With a fit to the RPA's screening (on r²SCAN's bands), we obtain for CaGa₂S₄ (Cccm) a screening parameter of 1.26 Å⁻¹.

With r²SCAN+rVV10, we obtain for the (110) surface of MgC20N2F28 (P-1) an E_surf of 0.10 J/m2.

Calculations on Mn₃₁VN₃₂ (I4/mmm) with r2SCAN meta-GGA yield a magnetization M of 0.03 Bohr magnetons per atom.

Calculations on Nb₂Se₃ (P2₁/m) with r2SCAN meta-GGA yield a magnetization M of 0.00 Bohr magnetons per atom.

Calculations on Sr₇Mn₄O₁₅ (P2₁/c) (element: O, face: (0 1 0)) with r²SCAN+U yield a surface oxygen vacancy formation energy of 1.86 eV.

Calculations on clinoenstatite-type MgGeO₃ with a hybrid's calculation of manganese's light (HSE06 ΔSCF on r²SCAN+U's structure, scaled to measurement) yield a photon energy of Mn(II) emission of 1.843 eV.

Calculations on a Zr₃N₂(105) slab (Immm) with r²SCAN+rVV10 yield an E_surf of 2.19 J/m2.

With r2SCAN meta-GGA, we obtain for dilute-limit Nb incorporation in CsCl-type FeSi a dilute heat of solution of Nb of 0.50 eV, a solution energy of Nb referenced to its chemical potential at saturation of 1.67 eV and a change in supercell volume due to one Nb atom of 9.1 Å3.

With r2SCAN meta-GGA, we obtain for Ca₁₂IrV₇O₃₂ (P1) a crystal density of 3.85 g/cc, a signed distance to the hull of all other phases (positive above) of 21 meV per atom and an E_coh of 5.92 eV atom⁻¹.

Calculations on W₂Fe₃Si (P6₃/mmc) with r2SCAN meta-GGA yield a shear modulus of 136 GPa and a Young's modulus of elasticity of 343 GPa.

Calculations on K₂ZnGe₂O₆ (C222₁) with HSE06 hybrid DFT yield a theoretical minimum direct band gap of 4.81 eV.

With r2SCAN meta-GGA, we obtain for a Sc₅Hf₃N₈(01-12) slab (R-3m) a H₂ adsorption energy ΔE_ads in the molecular state from r2SCAN of -0.11 eV.